Formula & Symmetry & Case & Theory & Remark & ω$_{max}$(Γ) [cm^-1] & expt. \\
\hline
dhcp Al & P63/mmc & - & CHGNet 0.3.0 (machine-learned potential) & without LO-TO splitting & 201 & - \\
AgNO3 & R-3c & - & GGA-PBEsol & without LO-TO splitting & 1308 & - \\
ordered Mg$_{0.5}$Zn$_{0.5}$O & Pmn2$_{1}$ & ε_[010] = -1%, uniaxial & rigid-ion Morse (force field) & without LO-TO splitting & 650 & - \\
YInN$_{2}$ & R$\bar{3}$m & pressure: 1.5 GPa & GGA-PBEsol & without LO-TO splitting & 550 & - \\
ordered Sc$_{0.4}$In$_{0.2}$Al$_{0.4}$N & R$\bar{3}$m & - & GGA-PBEsol & without LO-TO splitting & 709 & - \\
zinc-blende ZnS & - & +3% shear, axes [110] and [001] & MACE-MPA-0 (machine-learned potential) & without LO-TO splitting & 256 & unstrained ZnS (F-43m): highest zone-centre phonon = 277.5 cm⁻¹ (16 K, Raman scattering) \\
NiAs-type titanium arsenide & P6$_{3}$/mmc & - & GGA-PBEsol & without LO-TO splitting & 283 & - \\
ordered AlAs$_{0.75}$Sb$_{0.25}$ & P3m1 & - & GGA-PBEsol & without LO-TO splitting & 374 & - \\
MnFePtNi9 & Amm2 & - & PET-OMat-S (machine-learned potential) & without LO-TO splitting & 274 & - \\
HfPt2S6 & C2/m & - & PBE+D3(BJ) & without LO-TO splitting & 343 & - \\
cubic gallium antimonide & - & ε_[001] = -1.6%, uniaxial & GGA-PBE & without LO-TO splitting & 217 & GaSb (F-43m): highest zone-centre phonon = 226 cm⁻¹ (by Raman scattering, on a bulk sample) \\
tungsten disulphide & P6$_{3}$/mmc & +2.4% isotropic strain within the (0001) plane & PBE+D3(BJ) & without LO-TO splitting & 427 & unstrained WS2 (P63/mmc): highest zone-centre phonon = 438.3 cm⁻¹ (powder, 300 K, infrared reflectance) \\
GeBi2Te4 & - & sheet & PET-OMat-S (machine-learned potential) & without LO-TO splitting & 148 & - \\
Pb$_{3}$Zn$_{2}$S$_{3}$Se$_{2}$ & R3m & - & SevenNet-l3i5 (machine-learned potential) & without LO-TO splitting & 269 & - \\
Cd$_{2}$AsCl & - & 2D slab & GGA-PBE & doubtful: the k-mesh, or the interpolation on it, may be too coarse; without LO-TO splitting & 201 & - \\
MoCSi & I4mm & -0.8% isotropic strain within the (001) plane & GGA-PBEsol & without LO-TO splitting & 482 & - \\
ordered In$_{0.5}$Ga$_{0.5}$N & P$\bar{4}$m2 & - & DFT-LDA & without LO-TO splitting & 627 & - \\
Na$_{2}$Ta$_{2}$O$_{3}$S$_{3}$ & R3 & - & SevenNet-l3i5 (machine-learned potential) & without LO-TO splitting & 718 & - \\
TiSi & Cmmm & - & PET-OMat-S (machine-learned potential) & without LO-TO splitting & 368 & - \\
Ge4SSe3 & P4/mmm & - & SevenNet-l3i5 (machine-learned potential) & without LO-TO splitting & 190 & - \\
CuPt-ordered In$_{0.5}$Ga$_{0.5}$As & - & - & r²SCAN & without LO-TO splitting & 249 & - \\
silver tantalate & Pm$\bar{3}$m & (001) biaxial strain, ε$_{∥}$ = -3%, ε$_{⊥}$ = 0 & DFT-LDA & without LO-TO splitting & 748 & - \\
Fe2Co2Pd3 & I4mm & - & EAM (force field) & without LO-TO splitting & 284 & - \\
AlB3N3P & Pmm2 & - & PET-OMat-S+D3(BJ) (machine-learned potential) & without LO-TO splitting & 1273 & - \\